Calculated properties

At the DFT (r2SCAN) level, MgY₂ [No. 139] (+1.5% biaxial strain in the (100) plane) shows a c of 12.80 Å, a crystallographic density Dx of 3.705 g/cm3, an average nearest-neighbor distance of 3.300 Å, a minimum first-shell coordination distance d_min of Y of 3.300 Å, a distance from yttrium to the furthest atom in its first coordination sphere of 3.905 Å and a strain perpendicular to the (100) plane of -1.319 %.
According to DFT (PBEsol), KAgC2N2 [R-3m] (-2% uniaxial strain along [1-100]) (remark: doubtful) has an electron band mass of 0.80 m_0.
According to PET-MAD-S 1.6 (machine-learned potential), Zr₇AlN₂ [No. 225] has an atomic volume of 18.3 Å³/atom.
At the MACE-MPA-0 (machine-learned potential) level, La2CoIr3B4C2 [P42/nnm] shows an isotropic shear modulus μ (Hill approximation) of 67.98 GPa, a VRH-averaged elastic modulus E of 180.8 GPa, a frequency of the highest optical mode at Γ in the computed cell of 1157 cm-1, an energy relative to the C222 ordering of 4.600 meV atom⁻¹, an isotropic Poisson ratio (VRH) of 0.330 and a speed of sound (longitudinal, polycrystalline) of 5.028 km s⁻¹.
At the hybrid DFT (HSE06) level, BaHgAsF [No. 129] (at 1.5 GPa) shows a calculated electronic band gap of 0.27 eV.
According to PET-OMat-S (machine-learned potential), B2 iron monosilicide has an atomic volume of 10.5 Å³/atom.
According to DFT (r2SCAN), BaPbMnO4 [I4mm] has an atomic volume of 14.1 Å³/atom.
At the r²SCAN+rVV10 level, MnFe₃Ga₄ [No. 123] (on the lattice of MnFe3Al4) (remark: doubtful: the cells may be in different spin or electronic states, so their differences needn't come from the stated change) shows a net magnetization of 1.16 μB/atom.
According to DFT (PBEsol), HfZr₄Ag [No. 123] has an atomic volume of 21.1 Å³/atom.
At the DFT (PBEsol) level, scandium pyrogermanate [No. 12] (at 9 GPa) shows a Debye temperature ΘD from the average sound velocity of 512.4 K.
According to DFT (r2SCAN), Al3B3N3P2As [P1] (remark: doubtful: the result may have an error that comes from the set-up or the analysis) has an average distance from the B site to its first coordination shell of 1.732 Å.
At the hybrid DFT (HSE06) level, Hf₂Ge [No. 140] (+1.5% uniaxial strain along [001]) shows a calculated electronic band gap of 0.00 eV. When unstrained Hf2Ge (I4/mcm) is measured, the band gap is 0 eV (metallic, no gap).